{"compound": "Ag3AsO4", "space_group": "P-43n", "method": "a calculation of effective masses (r2SCAN on HSE06's structure, without spin-orbit coupling)", "⟨mh*⟩ [m0]": 1.90, "DOS effective mass of electrons mde [m0]": 0.28, "minimum directional electron effective mass [m0]": 0.29, "heaviest principal electron mass [m0]": 0.29, "splitting between the lowest and next conduction bands at the conduction band minimum [eV]": 4.39, "hole density-of-states effective mass [m0]": 4.08}
{"compound": "BaPPt", "space_group": "P-6m2", "method": "DFT-r2SCAN", "flat-surface absorptance averaged over the solar spectrum [%]": 48, "−ε′/ε″ (633 nm)": 0.74, "633 nm reflectivity [%]": 57, "visible light transmittance of a film 10 nm thick [%]": 56, "polarization contrast in reflectance at 633 nm [points]": 48}
{"compound": "I5IrY4", "space_group": "C2/m", "method": "DFT-PBEsol", "mean atomic volume [A^3/atom]": 33}
{"compound": "Ag2Br2C2HgN2", "space_group": "P4mm", "method": "r2SCAN+rVV10", "calculated Eg (direct) [eV]": 2.01}
{"compound": "Na2CuAs", "space_group": "Cmcm", "method": "r2SCAN, of the electrons alone, at long wavelengths", "birefringence": 1.108, "optical index n": 3.073}
{"compound": "Dy3S6Sc2", "space_group": "C2/m", "method": "DFT-r2SCAN", "density ρ [g cm⁻³]": 5.46, "decomposition energy (negative if stable) [meV per atom]": 7, "density of states at the Fermi level [per eV per atom]": 0.40}
{"compound": "Cl3Y3Zn", "space_group": "Pm-3m", "method": "DFT-PBEsol", "net magnetization [μB/atom]": 0.0}
{"compound": "Ba2BiO5Sc", "space_group": "I4mm", "method": "DFT-r2SCAN", "pressure coefficient of the mean refractive index [10⁻³ per GPa]": 8.30, "maximum stress-optic coefficient [per TPa]": 8.67, "maximum acousto-optic figure of merit M2 for longitudinal waves [10⁻¹⁵ s³/kg]": 9.79, "max. Brillouin FOM (n⁷p²/ρv) [10⁻⁹ m² s/kg]": 242.9}
{"compound": "ordered Mg0.75Zn0.25O", "space_group": "Pmn2_1", "method": "DFT-r2SCAN", "mean atomic volume [A^3/atom]": 12}
{"compound": "Ac2CdO4", "space_group": "Cmce", "method": "DFT-r2SCAN", "formation energy from the elements [eV/atom]": -2.8}
{"compound": "zincblende AlP", "method": "r2SCAN, static, by perturbation theory", "powder average of the second-order non-linear coefficient d at zero frequency [pm/V]": 13.44, "static SHG d_max (parallel polarizations) [pm/V]": 18.37}
{"compound": "ClF6O2Sb", "space_group": "Cmm2", "method": "r2SCAN+rVV10", "net magnetization [μB/atom]": 0.0}
{"compound": "BrSSb", "space_group": "Pnma", "method": "G0W0 with spin-orbit coupling", "calculated energy band gap [eV]": 2.5, "lab value": "band gap 2.2 eV"}
{"compound": "B2O12W3", "space_group": "P31m", "method": "DFT-r2SCAN", "formation energy from the elements [eV/atom]": -2.3}
{"compound": "BiO2SSb", "space_group": "Cmcm", "method": "DFT-r2SCAN", "mean atomic volume [A^3/atom]": 17}
{"compound": "Au2Si2Th", "space_group": "I4/mmm", "method": "DFT-r2SCAN", "hyperbolic bandwidth [eV]": 0.00, "C*": 1, "perceptual lightness L*": 79, "colour coordinate a*": -1, "b* component in CIE L*a*b* color space": 0.00, "lowest plasma energy ħω_p over all polarisations [eV]": 3.58}